Calculated properties

## As₃Se₄ in C2/m, no. 12, (001) surface
r2SCAN+D4 results
surface energy: 0.13 J/m2

## Zn4GeTe5 in P3m1
a fit to the RPA's screening (on r2SCAN's bands) results
inverse range of the screening: 1.17 Å⁻¹

## ZnFe₂(SeO₄)₄ in P1̄, no. 2, (001) surface
DFT-r2SCAN results
adsorption energy of H2O by r2SCAN: -0.82 eV
adsorption energy of NH3 by r2SCAN: -1.17 eV
adsorption energy of H2O less that of NH3 by r2SCAN: 0.35 eV

## ScRe3N6 in Cm
DFT-r2SCAN results
magnetic moment: 0.00 μB/atom

## half-Heusler TiIrSb
r2SCAN+rVV10 results
volume: 19.1 Å³/atom

## Pd₃Be₁₆Zn₅ in P4̄3m, no. 215, interstitial H atom (Hᵢ)
DFT-r2SCAN results
change of the cell's net moment with one H atom added: 0.00 μB

## ThP₂O₇ (thorium pyrophosphate) in P2₁2₁2₁, no. 19
DFT-r2SCAN results
density: 3.87 g/cm³
cohesive energy: 6.23 eV/atom
observed: ThP2O7 (α, cubic, Pa-3): density = 4.06 g/cm³ (powder)

## Cs₂Ni₅Co₂O₆(AsO₄)₂ in P1̄, no. 2, (001) surface
r2SCAN+U+rVV10 results
ionization potential: 2.80 eV

## AcWN3 in R3m
DFT-r2SCAN results
magnetic moment: 0.00 μB/atom

## BaLaFeHfO₆ in Pc, no. 7
DFT-HSE06 results
formation energy: -3.06 eV/atom

## NaNiAsO₄ in R3̄, no. 148, (0001) surface
r2SCAN+U+rVV10 results
ionization potential: 6.16 eV

## Mg₁₆Sb₈N₂₃F in P1, no. 1, (100) surface
DFT-r2SCAN results
remark: may be polar
surface energy: 1.37 J/m2

## Ga₂Al₄O₉ in C2/m, no. 12
DFT-r2SCAN results
energy above competing phases: 9 meV/atom

## ZnGa₅ZrN₇ in P2₁, no. 4
DFT-r2SCAN results
volume: 12.0 Å³/atom

## Ni(IO₃)₂ (nickel iodate) in P3, no. 143
r2SCAN+U results
bulk modulus: 39 GPa

## Na₈GdGa₅Ge₆O₂₄(BH₄)₂ in P4̄, no. 81
DFT-r2SCAN results
volume: 14.3 Å³/atom

## FeSbO3 in P21/c
r2SCAN+U results
largest atomic moment: 3.97 μB
magnetisation: 0.00 T
lead of parallel spins over the best other order: -11 meV per magnetic atom

## CaTe3 in P4/mmm
r2SCAN+rVV10 results
shear modulus: 15 GPa
Young's modulus: 42 GPa

## TiNbAl₂ in I4/mmm, no. 139, (213) surface
DFT-r2SCAN results
surface energy: 2.14 J/m2

## Ca₁₄Ti₁₃H₂O₃₉ in Pm, no. 6
r2SCAN+U results
shear modulus: 84 GPa
Young's modulus: 213 GPa

## Ca₄Ni₃O₁₀ in P2₁/c, no. 14, (010) surface, on: anion
DFT-r2SCAN results
adsorption energy of H on an anion: -2.52 eV

## Li₂PtSi₃ in P6₃/mmc, no. 194, (101̄0) surface
RPBE results
adsorption energy of C by RPBE: 2.72 eV

## Ni₂Ga₃ in P3̄m1, no. 164
DFT-r2SCAN results
shear modulus: 77 GPa
Young's modulus: 196 GPa

## Hf₂O(AsO₄)₂ in Cmce, no. 64
DFT-r2SCAN results
volume: 14.1 Å³/atom

## Li₂MgSiTe₂Se₂ in Pc, no. 7
DFT-r2SCAN results
shear modulus: 14 GPa
Young's modulus: 36 GPa

## K₂MgH₄ in Pnma, no. 62
HSEsol results
volume: 17.8 Å³/atom
observed: K2MgH4 (I4/mmm): volume = 15.82 Å³/atom (diffraction)

## LiB₃N in P3̄m1, no. 164
DFT-HSE06 results
calculated band gap: 3.07 eV

## YWN₃ in Iba2, no. 45
DFT-r2SCAN results
volume: 13.4 Å³/atom

## Y₂Cu₅Be₂Al₃ in C2/m, no. 12
r2SCAN, at 300 K with vibrations results
volume at 300 K with vibrations by r2SCAN: 15.02 Å³ per atom

## CsY₃Sc₂Zr₃N₉ in P3m1, no. 156
r2SCAN+rVV10 results
bulk modulus: 170 GPa

## TiSn₃O₈ in Pmm2, no. 25
DFT-r2SCAN results
binding energy of a hydrogen-like donor: 25.8 meV
orbital radius of a hydrogen-like donor: 16.6 Å
static permittivity that screens a point charge: 16.6

## Ca2Al2SiO7 in P21
an estimate of Ce³⁺'s light (PBEsol ΔSCF and a learned potential's force constants) results
estimated Stokes shift of Ce³⁺: 0.28 eV
estimated width of each of Ce³⁺'s two emission bands at 300 K: 221 meV